| Crystal | Space group | System | Theory | Remark | Result | experiment |
|---|---|---|---|---|---|---|
| Mo2SnS6 | P3m1 | - | LDA | - | theoretical gap between filled and empty levels 0.000 eV | - |
| Ag5Cu4(10-10) slab | P31m | d_slab = 16.5 Å | N12 | - | density of states within about 0.2 eV of the Fermi level 0.265 states/eV per atom | - |
| MnCO3(001) slab | P2/c | d_slab = 11.6 Å | r²SCAN+rVV10 | not the ground state | ionization potential 5.60 eV | - |
| Co2PtNi2(10-11) slab | R-3m | d_slab = 6.7 Å | r2SCAN | - | net magnetic moment 1.18 μB per atom | - |
| ScW2Al4 | I4/mmm | In substituting for Al, 1 in 16 | PBEsol | - | density of states within about 0.4 eV of the Fermi level 0.471 states/eV per atom | - |
| Sc2InAlN4 | P4/mmm | neutral scandium-on-aluminum antisite, vs. pure elements, 32 atoms/cell | SevenNet-l3i5 (machine-learned potential) | - | formation energy -1.99 eV | - |
| FeCoPd2(100) slab | I4/mmm | d_slab = 5.6 Å | HSE06 | doubtful: the cells may be in different spin or electronic states, so their differences needn't come from the stated change | net magnetic moment 1.59 μB per atom | - |
| KGeO6I | P312 | - | PBEsol | - | volume 14.8 Å³ per atom | - |
| Ag2Mo2O7 | P-1 | - | HSE06 | - | theoretical widest gap near the Fermi level 3.441 eV; theoretical gap between filled and empty levels 3.441 eV | band gap 2.63 eV (diffuse reflectance) |
| SrCaMgAsSb(100) slab | Cmc2_1 | d_slab = 9.0 Å | PBEsol | - | theoretical band gap 0.66 eV | - |
| CV2 | P-3m1 | gold-for-vanadium substitution, 1 out of 18 | rev-vdW-DF2 | - | density of states within about 0.4 eV of the Fermi level 0.595 states/eV per atom | - |
| PtPd2Te3Se3(11-20) slab | P3m1 | d_slab = 3.9 Å | r2SCAN | - | surface energy 0.45 J/m² | - |
| Co2NiPtCu6 | Pm | - | PET-OMat-S (machine-learned potential) | - | volume 12.0 Å³ per atom | - |
| SrCu2O4 | I41/a | Se substituting for O, 1 in 16 | HSE06 | - | theoretical widest gap near the Fermi level 1.342 eV; theoretical gap between filled and empty levels 1.342 eV | - |
| langasite-type Ca3Al3Si2NbO14 | - | mercury-for-aluminum substitution, 1 out of 6 | r²SCAN+rVV10 | - | net spin moment of the cell 1 μB; largest spin moment on one atom 0.242 μB | - |
| Ca3YIn12 | P4/mmm | neutral In vacancy (site 2 of 5), 32-atom cell | PBEsol | - | density of states within about 0.4 eV of the Fermi level 0.477 states/eV per atom | - |